Measurements on O2Zr (monoclinic, P21/c) find a highest zone-centre phonon of 753 cm⁻¹ (powder, Raman spectroscopy). At the rigid-ion Morse (force field) level, anatase-type O₂Zr (remark: without LO-TO splitting) shows a highest optical phonon frequency at Γ of 885 cm-1.
According to DFT-PBEsol, orthorhombic ordered W₀.₅Mo₀.₅ (#65) (biaxial ε∥ = -1.5%, (001) plane) (remark: without LO-TO splitting) has a highest optical phonon frequency at Γ of 251 cm-1.
According to PBEsol+D3, half-Heusler AsLiZn (#216) (remark: without LO-TO splitting) has a highest optical phonon frequency at Γ of 354 cm-1.
At the DFT-PBEsol level, monoclinic ordered Zr₀.₂₅Ti₀.₇₅O₂ (#3) (at 5 gigapascals) (remark: without LO-TO splitting) shows a highest optical phonon frequency at Γ of 813 cm-1.
According to DFT (r2SCAN), hexagonal AcN (#186) (biaxial ε∥ = +1.5%, (0001) plane) (remark: without LO-TO splitting) has a highest optical phonon frequency at Γ of 366 cm-1.
According to PET-OMat-S (machine-learned potential), hexagonal NV (#194) (remark: without LO-TO splitting) has a highest optical phonon frequency at Γ of 641 cm-1.
As measured, unstrained SnO2 (rutile, P42/mnm) has a highest zone-centre phonon of 776 cm⁻¹ (B2g Raman). At the DFT (LDA) level, rutile SnO2 (P42/mnm) (+2% biaxial strain in the (110) plane) (remark: without LO-TO splitting) shows a highest optical phonon frequency at Γ of 721 cm-1.
According to DFT-PBE, rhombohedral ordered AlAs₀.₅Sb₀.₅ (#160) (biaxial ε∥ = +2%, (112̄0) plane) (remark: without LO-TO splitting) has a highest optical phonon frequency at Γ of 331 cm-1.
At the SevenNet-l3i5 (machine-learned potential) level, tetragonal O₂PbSeTi (#99) (remark: without LO-TO splitting) shows a highest optical phonon frequency at Γ of 419 cm-1.
At the PET-OMat-S (machine-learned potential) level, tetragonal ordered Cd₀.₅Zn₂.₅P₂ (#111) (remark: without LO-TO splitting) shows a highest optical phonon frequency at Γ of 352 cm-1.
In the lab, unstrained GaN (F-43m) shows a highest zone-centre phonon of 552 cm⁻¹. At the Tersoff (force field) level, β-GaN (under uniaxial strain of +1.6% in the [001] direction) (remark: without LO-TO splitting) shows a highest optical phonon frequency at Γ of 783 cm-1.
According to SevenNet-0+D3(BJ) (machine-learned potential), rhombohedral AsAuBiCl (#160) (remark: without LO-TO splitting) has a highest optical phonon frequency at Γ of 258 cm-1.